Simulation summary

hexagonal BP in #187
functional: WC
cell volume per atom: 10.4 A^3/atom
experimental value: BP (F-43m): volume = 11.77 Å³/atom (diffraction)

hexagonal ZnO in #186
functional: DFT (PBEsol)
computed smallest direct gap: 0.630 eV
experimental value: ZnO (wurtzite, P63mc): band gap = 3.37 eV

monoclinic NbAu in #11
functional: DFT (PBEsol)
remark: without LO-TO splitting
highest phonon wavenumber at q = 0 (without LO–TO splitting): 237 cm⁻¹

tetragonal SrCu2Te2 in #139
functional: rev-vdW-DF2
remark: doubtful: the cell is unstable against strain in DFT
C11: 102.0 GPa
C12: 10.48 GPa
C13: 35.51 GPa
C33: 95.22 GPa
C44: -35.84 GPa

YHBr2 in P63/mmc, -2.4% biaxial strain in the (0001) plane
functional: r²SCAN+D3(BJ)
computed bandgap: 4.00 eV

tetragonal W4Cr in #87
functional: SevenNet-l3i5 (machine-learned potential)
cell volume per atom: 15.4 A^3/atom

rhombohedral Ga2PSb in #160, +2.4% biaxial strain in the (0001) plane
functional: revPBE0+SOC
cell volume per atom: 25.7 A^3/atom

half-Heusler TiNiGe in F-43m
functional: DFT (PBEsol)
incompressibility: 161 GPa